| formula | symmetry | case | theory | remark | result | experimental value |
|---|---|---|---|---|---|---|
| Hg2PbSnS4 | Cmmm | - | DFT (r2SCAN) | doubtful: the cell and its end members may not have kept one structure | energy relative to the composition-weighted average of Pb3SnS4 and Hg3SnS4 in their Cmmm forms 26.24 meV/atom | - |
| (1 1 1)-oriented bcc In surface | - | 7.7 Å thick | DFT-PBEsol | doubtful | DOS near EF (about ±0.2 eV) 0.452 states/eV per atom | - |
| (1 0 0)-oriented orthorhombic GaAlN2 surface | Pmn2_1 | 9.4 Å thick | DFT-PBE | - | electron affinity (EA) 3.4 eV | - |
| monoclinic CdFeBr4 | C2/m | - | rVV10 | - | a 12.57 Å; lattice parameter b 3.877 Å; cell length c 6.882 Å; crystallographic density Dx 4.915 g/cm3; mean nearest-neighbor separation 2.691 Å; β (conventional cell) 100.5 degrees | - |
| orthorhombic AgAlSeTe | I2_12_12_1 | neutral silver vacancy (VAg), 32-atom simulation cell, with respect to the elemental phases | DFT-PBEsol | - | E_f 0.7 eV | - |
| (11-20)-oriented rhombohedral InAlPAs surface | R3m | 4.1 Å thick | SevenNet-l3i5 (machine-learned potential) | - | surface energy σ 0.5 J/m2 | - |
| Ni3Ga | - | slab model of the (111) surface, thickness t ≈ 8 Å | RPBE | - | E_vac − EF 4.4 eV | - |
| Li6O2ClBr | P4/mmm | neutral Cl-on-Br antisite, 40-atom cell | HSE06@PBE | - | calculated widest DOS gap near the Fermi level EF 6.176 eV; calculated occupied-unoccupied gap 6.176 eV | - |
| HfZr2N3 | P-3m1 | neutral N vacancy (site 2 of 4), 36-atom cell, from the pure elements | r2SCAN+rVV10 | doubtful: it includes the strain energy of another functional's geometry | E_f 3.9 eV | - |
| wurtzite BP | P63mc | neutral B vacancy, 48-atom cell | DFT-PBEsol | doubtful: the moment doesn't fit the electron count, so bands are partly filled on this k-mesh | total spin magnetic moment of the cell 0.703 Bohr magnetons; largest atomic spin magnetic moment 0.078 Bohr magnetons | - |
| (0 1 0)-oriented orthorhombic Fe3Pd surface | Cmmm | 6.3 Å thick | DFT-PBE | - | DOS near EF (about ±0.2 eV) 0.926 states/eV per atom; degree of spin polarisation around EF -63.44 %; largest atomic spin magnetic moment 2.896 Bohr magnetons | - |
| (1 0 0)-oriented θ-Al2O3 surface | C2/m | 11.5 Å thick | DFT-PBEsol | - | electron affinity (EA) 2.6 eV | Al2O3 (phase not stated): electron affinity = 1.92 eV |
| Al4P3As | Cm | (010) surface, 5.9 Å film | DFT (r2SCAN) | - | electron affinity (EA) 5.0 eV | - |
| (1 0 0)-oriented orthorhombic MgZn3O4 surface | Imm2 | 3.5 Å thick | DFT-PBEsol | - | surface energy σ 1.1 J/m2 | - |
| Hf2InC MAX phase | P63/mmc | neutral Hf-on-In antisite, 32-atom cell | DFT-PBE | - | DOS near EF (about ±0.4 eV) 0.415 states/eV per atom | - |
| rhombohedral CdHgSSe | R3m | neutral mercury vacancy (VHg), periodic cell with 28 atoms | DFT-PBE | - | mean outward relaxation of the nearest neighbours around the defect -0.076 Å; displacement d_max of the most displaced host atom 0.160 Å | - |
| tetragonal Sn3CuO4 | P4mm | neutral copper vacancy (VCu), 32-atom simulation cell, with respect to the elemental phases | DFT (LDA) | doubtful: it includes the strain energy of another functional's geometry | E_f 1.0 eV | - |
| 1T-SnSSe | - | 2D sheet, 3L | PBE+D3(BJ) | - | calculated minimum vertical band gap 1.018 eV | - |
| monoclinic Hg2ZnTe3 | C2 | neutral zinc vacancy (VZn), 24-atom simulation cell, with respect to the elemental phases | r2SCAN+rVV10+SOC | doubtful: it includes the strain energy of another functional's geometry | E_f 1.6 eV | - |
| monoclinic VSnSe4 | P2/m | - | PBE+D3(BJ) | - | a 5.673 Å; lattice parameter b 3.560 Å; cell length c 6.649 Å; crystallographic density Dx 6.007 g/cm3; mean nearest-neighbor separation 2.538 Å; β (conventional cell) 91.76 degrees | - |
| hexagonal InGaSe2 | P6_3mc | - | optB88-vdW | - | calculated minimum vertical band gap 0.331 eV | - |
| tetragonal Al4AsPSb2 | P-42m | - | r2SCAN+D3(BJ) | - | average volume per atom 25 Å³ per atom | - |
| rutile TiO2 | P42/mnm | (100) surface, 9.2 Å film | DFT-PBEsol | - | calculated band gap 2.5 eV | bulk TiO2 (rutile, P42/mnm): band gap = 3.03 eV |
| trigonal HfTi2N3 | P-3m1 | tungsten incorporated on the hafnium sublattice (WHf), 1/4 substitution | DFT (r2SCAN) | - | a 3.059 Å; cell length c 7.489 Å; doped-site bond distance d_avg, averaged over the 6 nearest neighbours 2.221 Å; change in average atomic volume -1.281 % | - |
| SnGeSSe | P21/m | sheet, 2 layers | rev-vdW-DF2 | - | cleaving energy 0.4 J/m2 | - |
| trigonal PtNiAl3 | P3m1 | - | MACE-MPA-0 (machine-learned potential) | without LO-TO splitting | ω_max(Γ) 356 cm⁻¹ | - |
| tetragonal AgAuF4 | I4/mcm | - | PET-MAD-S 1.6 (machine-learned potential) | - | average volume per atom 15 Å³ per atom | volume = 15.12 Å³/atom (diffraction) |
| monoclinic Ni3Cd2Sn2 | C2/m | - | DFT-PBE | - | a 12.24 Å; lattice parameter b 4.226 Å; cell length c 5.120 Å; β (conventional cell) 106.4 degrees | - |
| (0 0 1)-oriented orthorhombic NiSi surface | Pmmn | 18.7 Å thick | DFT-PBEsol | - | mean nearest-neighbor separation 2.329 Å; separation of the film's two opposite outermost atomic planes 17.22 Å; shortest interatomic contact 2.322 Å | - |
| orthorhombic TiSiO4 | Cmmm | - | MACE-MPA-0 (machine-learned potential) | without LO-TO splitting | ω_max(Γ) 833 cm⁻¹ | - |
| tetragonal Li2FeNiO4 | I-4m2 | - | DFT (LDA) | - | largest atomic spin magnetic moment 2.625 Bohr magnetons | - |
| cubic CoFe | Pm-3m | - | DFT-PBEsol | doubtful | DOS near EF (about ±0.4 eV) 0.740 states/eV per atom; degree of spin polarisation around EF -56.90 % | - |